Computed values

According to PBEsol, rocksalt PbTe has a volume of 33 Å^3/atom. In experiments on it, the volume is 33.73 Å³/atom (diffraction).